Ti2CoCu in P4/mmm, tetragonal / PBEsol / net spin moment 0.1 μB per atom
CrTaSe4 in Cmmm, orthorhombic / HSE06 / net spin moment 0.5 μB per atom
La2NiTiO6 in P4/mmm, on the lattice of La2NiHfO6 / PBEsol / net spin moment 0.1 μB per atom
Hf2TiVN4 in P2/m, monoclinic, -2.4% isotropic strain within the (001) plane / PBE / net spin moment 0.0 μB per atom
Zr2VN3 in P-3m1, trigonal, cell parameters taken from Zr2NbN3 / WC / net spin moment 0.2 μB per atom
ilmenite NiTiO3, (0001) biaxial strain, ε∥ = +2.4%, ε⊥ = 0 / PBE / net spin moment 0.4 μB per atom [experiment: unstrained NiTiO3 (R-3): saturation moment per atom = 0.446 μB (in a saturating field, 1.5 K, pulsed-field magnetisation)]
WReS4 in P-6m2, hexagonal, at 6 GPa / optB88-vdW / net spin moment 0.0 μB per atom
Li4Co3OF8 in Cm, monoclinic, +2% isotropic strain within the (100) plane / HSE06 / net spin moment 0.6 μB per atom
La6Mn4Pd13 in Im-3m, cubic / PBE / net spin moment 0.0 μB per atom
GdAuIn in P-62m / PBE / net spin moment 2.4 μB per atom
Mg3Co5O8 in Pm / PBEsol (remark: not the ground state) / net spin moment 0.9 μB per atom
MnFe in Pm-3m / LDA / net spin moment 1.5 μB per atom
Na6MnTe4 in P6_3mc, hexagonal, (0001)-layered antiferromagnetic order / PBEsol / net spin moment 0.0 μB per atom
Pb2NiB2O6 in P2_1/c, monoclinic / r2SCAN / net spin moment 0.0 μB per atom
Pt5CoSi2Ge in Amm2, orthorhombic / revPBE / net spin moment 0.0 μB per atom
Sr3Mn2O5F2 in I4/mmm, tetragonal / r2SCAN / net spin moment 0.0 μB per atom